- K2HgCl4 in C2/m, (001) surface, 20.6 Å film: r2SCAN conduction band minimum below the vacuum level 3.02 eV
- Pd2Au2Ag3 in C2/m, (001) surface, 12.5 Å film: HISS electron work function 4.25 eV
- Mg8SiSn3 in Pm-3m, gallium-for-tin substitution, 1-in-6 replacement: r2SCAN+SOC substitution energy 0.46 eV
- SrMnIrP2 in I-4m2: MACE-MPA-0 (machine-learned potential) bulk modulus B 70 GPa
- In4Sb4SeS3 in Cm: HSE06+D3 calculated band gap 1.49 eV
- Mg3La3Cu3As5P in P31m: AM05 (remark: doubtful: it includes the strain energy of another functional's geometry) energy of mixing ΔE_mix (reference states: MgLaCuP2 and MgLaCuAs2, both in space group P3m1) 4.583 meV atom⁻¹
- BaMo3Te3, (0001) film, ~11 Å thick: r2SCAN density of states within about 0.2 eV of the Fermi energy 0.489 states/eV per atom
- Ga2NAs in R3m, neutral arsenic-site vacancy, 28-atom supercell, referenced to the pure elements: SevenNet-l3i5 (machine-learned potential) formation enthalpy 0.55 eV
- V8Mo3 in C2/m: PBEsol enthalpy of formation -0.08 eV atom⁻¹
- InGa2B2P5 in R3m, (11-20) slab, film thickness 3.6 Å: PBEsol surface energy 0.43 J/m2
- TiAl2 in P63/mmc, (10-10) surface, 4.4 Å film: r2SCAN+rVV10 surface energy 1.79 J/m2
- Cu2AlTeSe2 in Cmc2_1: PBEsol lowest zone-center optical phonon frequency (negative if imaginary) 48.64 1/cm
- InGa2AlP4 in Pmm2, neutral Al vacancy, 32-atom cell, from the pure elements: r2SCAN (remark: doubtful) formation enthalpy 5.22 eV
- MgZn2Al2 in I4/mmm, Ag substituting for Zn, 1 in 10: r2SCAN length of lattice vector a 3.879 Å, unit-cell edge length c 11.74 Å, avg. dopant–NN distance (5 neighbors) 2.610 Å, ΔV_atom/V_atom 0.800 %
- BiGaO3 in R-3, (11-20) slab, film thickness 5.2 Å: PBEsol valence band maximum below the vacuum level 6.41 eV
- Rh2MoWO10 in Pmm2: r2SCAN enthalpy of formation -1.46 eV atom⁻¹
- Co2PdNi in I-4m2: PBEsol C12 185.4 GPa, C13 182.0 GPa, C33 315.7 GPa, C44 140.4 GPa, maximum site-projected spin moment 1.816 μB, Hill-averaged Poisson ratio 0.306
- Hf6Zn4InPb in I4/mmm: PBEsol cell volume per atom 18.8 A^3/atom
- AlP in P4_2/mnm, sulfur-for-phosphorus substitution, 1-in-32 replacement: r2SCAN length of lattice vector a 6.638 Å, unit-cell edge length c 3.898 Å, avg. dopant–NN distance (4 neighbors) 2.431 Å, ΔV_atom/V_atom -0.134 %
- Pd5SnTe2 in I4/mmm, sheet, layer number N = 1: optB88-vdW density of states within about 0.2 eV of the Fermi energy 0.425 states/eV per atom
- Cd2SSe in R3m, neutral oxygen interstitial, 48-atom supercell, referenced to the pure elements: PBEsol formation enthalpy -0.08 eV
- SnGeS3 in P2_1/c: sX-LDA calculated E_g (direct) 2.010 eV [experiment: band gap 2.23 eV]
- Li2ZrF6 in P-31m, (10-11) surface, 12.6 Å film: HISS valence band maximum below the vacuum level 12.35 eV
- HfZrS2Te2 in Cm: LDA density of states within about 0.2 eV of the Fermi energy 0.131 states/eV per atom
- BaYPt2P2 in P-3m1, (11-20) slab, film thickness 10.3 Å: HSE06 calculated band gap 0.00 eV
- Ti3Co2RuSi3 in Amm2: HSE06 (remark: doubtful: it includes the strain energy of another functional's geometry) enthalpy of formation -0.75 eV atom⁻¹
- W4Ni3 in Cm, (010) slab, film thickness 6.6 Å: HSE06 (remark: doubtful: the cell's symmetry or starting geometry may have kept it from a lower structure) electron work function 4.29 eV
- Sc2Rh5P2 in P4/mmm, neutral phosphorus antisite on the rhodium site (14-fold site), 36-atom supercell: rVV10 density of states within about 0.4 eV of the Fermi energy 0.439 states/eV per atom
- BaAuSbTe3 in P2_1/m, (010) slab, film thickness 8.9 Å: HSE06 surface energy 0.21 J/m2
- Pd2AuZn3 in P4/mmm, Ag substituting for Pd, 25% Ag: HSE06 density of states within about 0.4 eV of the Fermi energy 0.262 states/eV per atom
- Cd2Zn3S3Se2 in Cm, neutral sulfur-site vacancy (next to 4 Zn), 30-atom supercell: HSE06 calculated largest spacing between adjacent energy levels near the Fermi level 1.895 eV, calculated HOMO-LUMO energy gap ΔE_HL 1.895 eV
- ScCuHfS4 in Imma, Cl substituting for S (next to 1 Cu, 1 Hf and 2 Sc), 1 in 16: r2SCAN+D3(BJ) calculated largest spacing between adjacent energy levels near the Fermi level 0.264 eV, calculated HOMO-LUMO energy gap ΔE_HL 0.000 eV